Simulation summary

| Formula | Space group | System | measured | Functional | Remark | Result |
|---|---|---|---|---|---|---|
| AuCdSb | F-43m | - | - | DFT-LDA | - | density of states within about 0.2 eV of the Fermi level 0.262 states/eV per atom; mean Fermi velocity 9.491 10⁵ m/s |
| MnPtS$_2$ | C2/m | - | - | PET-OMat-S (machine-learned potential) | - | bulk modulus 76 GPa |
| FeIrMn$_2$ | Fm-3m | - | - | SevenNet-0 (machine-learned potential) | - | lowest optical phonon at the zone centre (negative if imaginary) 96.46 cm⁻¹ |
| Bi3SbTe6 | - | sheet, +1.6% biaxial strain in its plane | - | DFT (PBEsol) | - | ionization potential 5.3 eV |
| Zr$_2$NbC | P6$_3$/mmc | - | - | PET-OMat-S (machine-learned potential) | - | bulk modulus 137 GPa |
| B$_2$NP | Amm2 | at 3 GPa | - | r2SCAN+D3(BJ) | - | lattice constant a 6.558 Å; lattice constant b 2.818 Å; lattice constant c 15.00 Å; density 2.393 g/cm³; mean distance to the nearest neighbour 1.572 Å; shortest distance from N to its first shell of neighbours 1.408 Å |
| zinc-blende CdTe | F-43m | - | shear modulus 14.2 GPa, Young's modulus 37 GPa (zincblende), Poisson's ratio 0.41 (zincblende), longitudinal speed of sound 3.35 km/s (zincblende), transverse speed of sound 1.7 km/s (zincblende, 300 K) | MACE-MPA-0 (machine-learned potential) | - | shear modulus (Hill average) 11.81 GPa; Young's modulus (Hill average) 31.65 GPa; energy relative to the wurtzite structure 2.01 meV/atom; Poisson's ratio (Hill average) 0.340; longitudinal speed of sound in a polycrystal 3.000 km/s; transverse speed of sound in a polycrystal 1.477 km/s |
| FeYAsS | P4/nmm | spins ferromagnetic | - | DFT (PBE) | - | lattice constant a 4.449 Å; lattice constant c 7.990 Å; density 5.285 g/cm³; mean distance to the nearest neighbour 2.529 Å |
| MgIn$_2$GeO$_6$ | P-6m2 | - | - | DFT (PBE) | - | lattice constant a 3.467 Å; lattice constant c 11.81 Å; density 5.710 g/cm³; mean distance to the nearest neighbour 1.983 Å |
| rock-salt PbSe | Fm-3m | started as R3m | volume 28.71 Å³/atom (diffraction) | rVV10 | - | volume 30 Å³ per atom |
| Na$_2$CaSnO$_4$ | C2/m | +1.6% biaxial strain in the (010) plane | - | DFT (PBEsol) | - | lattice constant a 11.31 Å; lattice constant b 3.237 Å; lattice constant c 5.816 Å; density 4.259 g/cm³; mean distance to the nearest neighbour 2.206 Å; shortest distance from O to its first shell of neighbours 2.078 Å |
| MoSTe | R3m | -2.4% biaxial strain in the (0001) plane, other dimensions held | - | r2SCAN+D3(BJ) | without LO-TO splitting | top optical phonon 429 cm⁻¹ |
| AgIn | C2/m | +1.5% biaxial strain in the (001) plane | - | DFT (PBEsol) | - | calculated band gap 0.0 eV |
| Ge7Si3 | R3m | -1% uniaxial strain along [11-20] | - | Tersoff (force field) | - | energy relative to the unstrained cell 0.980 meV/atom; uniaxial stress, positive in tension -1.434 GPa |
| ScCu$_2$GaO$_4$ | P-3m1 | - | - | WC | - | volume 12 Å³ per atom |
| cubic vanadium monoxide | - | +1.5% biaxial strain in the (110) plane | - | DFT (PBEsol) | - | density of states within about 0.4 eV of the Fermi level 0.656 states/eV per atom; largest spin moment on one atom 1.821 μB; energy relative to the unstrained cell 1.240 meV/atom; mean in-plane stress, positive in tension 1.503 GPa |
| RuSi$_2$ | Fm-3m | - | - | PET-OMat-S (machine-learned potential) | doubtful: the cell is unstable against strain in DFT | bulk modulus 168 GPa |
| ordered Ta$_{0.5}$Nb$_{0.5}$P | P1 | - | - | PET-MAD-S 1.6+D3(BJ) (machine-learned potential) | - | shear modulus (Hill average) 102.8 GPa; Young's modulus (Hill average) 257.2 GPa; highest zone-centre vibration of the computed cell 393.4 cm⁻¹; energy relative to the C2 order 0.780 meV/atom; Poisson's ratio (Hill average) 0.252; longitudinal speed of sound in a polycrystal 5.883 km/s |
| ordered Cs$_{0.75}$Rb$_{0.25}$Cl | P4/mmm | - | - | DFT (PBE) | - | density 3.615 g/cm³; mean distance to the nearest neighbour 3.578 Å |
| H$_3$AlO$_3$ | P2$_1$2$_1$2$_1$ | -2% biaxial strain in the (001) plane | - | DFT (PBE) | - | calculated band gap 6.0 eV |
| ZrSnS$_4$ | - | atomically thin sheet | - | DFT-LDA | - | electron affinity 6.5 eV |
| MgCoGe$_2$N$_4$ | Cm | - | - | DFT (PBE) | - | density 4.388 g/cm³; mean distance to the nearest neighbour 1.884 Å; lattice constant a 9.103 Å; lattice constant b 5.365 Å; lattice constant c 5.264 Å; β of the conventional cell 123.1 ° |
| ordered Cd$_{0.5}$Hg$_{0.5}$Te | P3m1 | -1% biaxial strain in the (0001) plane | - | DFT (PBEsol) | - | calculated band gap 0.0 eV |
| Na$_2$NiAs$_2$ | Cmcm | - | - | DFT (PBE) | - | volume 21 Å³ per atom |
| WC-type vanadium mononitride | - | +2% uniaxial strain along [1-100] | - | SevenNet-l3i5 (machine-learned potential) | without LO-TO splitting | top optical phonon 467 cm⁻¹ |
| SrPbHf2O6 | P42/mcm | - | - | DFT (PBEsol) | - | hole mass (harmonic mean over directions) 0.586 m_e; energy relative to the I-42m order 1.039 meV/atom |
| WSSe | P-6m2 | -3% biaxial strain in the (0001) plane, other dimensions held | WSSe (alloy, P63/mmc): optical gap 1.77 eV (1 layer, micro-photoluminescence peak) | LDA+SOC | - | calculated smallest direct gap 1.118 eV |
| Au3Ag3In2 | P-6m2 | - | - | DFT (PBEsol) | - | density of states within about 0.2 eV of the Fermi level 0.346 states/eV per atom |
| Bi5SbTe6 | P3m1 | - | - | PET-MAD-S 1.6+D3(BJ) (machine-learned potential) | without LO-TO splitting | top optical phonon 162 cm⁻¹ |
| SnHgS$_2$ | P-6m2 | - | - | PBE0@PBE | - | calculated smallest direct gap 1.550 eV |
| Be$_5$Pd | F-43m | -1% biaxial strain in the (110) plane | - | PET-OMat-S (machine-learned potential) | - | volume 9 Å³ per atom |
| ordered Cd$_{0.8}$Hg$_{0.2}$S | P3m1 | -0.8% uniaxial strain along [0001] | unstrained Cd0.8Hg0.2S (phase not stated): density 5.492 g/cm³ (orthorhombic, calculated from X-ray cell) | DFT (PBEsol) | - | lattice constant a 4.149 Å; lattice constant c 33.39 Å; density 5.407 g/cm³; mean distance to the nearest neighbour 2.527 Å; shortest distance from Hg to its first shell of neighbours 2.539 Å; longest distance from Hg to its first shell of neighbours 2.547 Å |